When K5Mo4Re7O31 (space group Amm2) is calculated with r²SCAN, the formation energy per atom is -1.96 eV/atom.

When potassium tetrafluoroargentate(III) (KAgF4) (space group I4/mcm) is calculated with PBE, the volume is 18.1 A^3/atom. Experiment gives KAgF4 (I4/mcm) a volume of 16.17 Å³/atom (diffraction).